rhombohedral Pb4CdSTe4 in R-3m, +3% axial strain in the [1-100] direction; TM; volume per atom: 31.0 Å3/atom
orthorhombic W3S8O in Cmmm; HSE12s+SOC; volume per atom: 25.8 Å3/atom
Al in Cmcm; DFT (PBEsol); volume per atom: 17.3 Å3/atom [experiment: Al (Fm-3m): volume 16.60 Å³/atom (diffraction)]
Ga3In2Bi5 in I-4m2, +0.8% biaxial strain in the (100) plane; hybrid DFT (HSE06); volume per atom: 34.9 Å3/atom
orthorhombic K2Li2TiTe4 in C222; rev-vdW-DF2; volume per atom: 32.6 Å3/atom
trigonal In4Al2AsSb5 in P3m1, (0001) plane strained biaxially by +2%; r²SCAN+D3(BJ); volume per atom: 32.5 Å3/atom
cubic TaNiSi in F-43m, at 10 GPa; LAK; volume per atom: 14.6 Å3/atom
Nb4ZnC2P in P-6m2; optB86b-vdW; volume per atom: 14.0 Å3/atom
tetragonal MoCu2 in I4/mmm; SevenNet-0 (machine-learned potential); volume per atom: 13.2 Å3/atom
orthorhombic CrIr2Zn in Cmmm; DFT (PBEsol); volume per atom: 13.1 Å3/atom
rhombohedral La2BCl in R-3m; LAK; volume per atom: 27.1 Å3/atom
trigonal CaBePH in P3m1; DFT (r2SCAN); volume per atom: 13.5 Å3/atom